Formula; Symmetry; Theory; Remark; Calculated E_gap [eV]; measured
ZnGa2GeN4; I-42m; G0W0 with spin-orbit coupling; -; 3.2; ZnGa2GeN4 (alloy, P63mc): band gap 3.02 eV
SrCu3O4; Pm-3n; DFT (r2SCAN); -; 0.2; -
rocksalt calcium sulphide; -; DD-r²SCANH; -; 4.2; band gap 4.41 eV
Na2AlGeO3N; Pmn2_1; hybrid DFT (HSE06); -; 2.7; -
VMo3N4; P6_3mc; DFT (r2SCAN); -; 0.0; -
BaYHfN3; C2/c; HSEsol; -; 2.5; -
Rb2UWSb2O12; C2/m; DFT (r2SCAN); -; 2.0; -
Gd3Mg2AlSi2O12; I41/acd; hybrid DFT (HSE06); -; 5.3; -
YAu2Al2; P4/nmm; DFT (r2SCAN); -; 0.0; -
chromium disilicide; I4/mmm; DFT (r2SCAN); -; 0.0; CrSi2 (C40 hexagonal, P6222): band gap 0.35 eV (indirect)
AlGe3Sb; Pnma; HSE06+D3; -; 0.7; -
Be2GeSiN4; I-42m; DD-r²SCANH with spin-orbit coupling; -; 5.4; -
NaGaSb4; F222; DD-RSH-CAM with spin-orbit coupling; -; 0.9; -
CuSc2AsS2; R3m; hybrid DFT (HSE06); -; 0.7; -
antifluorite disodium oxide; -; hybrid DFT (HSE06); -; 3.5; -
Ag2ZnO2; C2/c; hybrid DFT (HSE06); -; 1.4; -
rhombohedral sodium niobium oxide; R3c; DD-r²SCANH with spin-orbit coupling; -; 5.0; NaNbO3 (Pbcm): band gap 3.26 eV
LaGeAsO6; P312; DFT (r2SCAN); -; 4.7; -
CsMgI3; P63/mmc; GW (G₀W₀@r²SCAN); -; 5.4; band gap 4.8 eV (CsNiCl3 type, approximate value)
PO2Cl; Pna2_1; hybrid DFT (HSE06); -; 7.1; -
CsAuSi; P6_3/mmc; DFT (r2SCAN); -; 0.0; -
nickel phosphorus triselenide; C2/m; hybrid DFT (HSE06); -; 2.4; optical gap 1.2 eV
LaSbS4; Pc; hybrid DFT (HSE06); -; 0.5; -
Na5Ca2LaN2; R-3m; vdW-DF-cx; -; 0.0; -
Rb2SiO3; P63/m; hybrid DFT (HSE06); -; 3.6; -
Si2C5; Pna2_1; hybrid DFT (HSE06); -; 0.8; -
TeOBr2; Imm2; HSE06+D3; -; 2.4; -
alpha-germanium monotelluride; -; G0W0 with spin-orbit coupling; -; 0.6; optical gap 0.8 eV (crystalline, approximate absorption edge, probably Burstein-shifted above the true gap)
rocksalt dysprosium monoarsenide; -; DFT (PBEsol); 4f levels left out; 0.0; -
Hf3Zr4TiO16; I-4m2; hybrid DFT (HSE06); -; 5.3; -
CaP3NOF18; P1; hybrid DFT (HSE06); -; 4.7; -
ZnGaSnAs3; P222_1; r²SCAN+rVV10; -; 0.5; -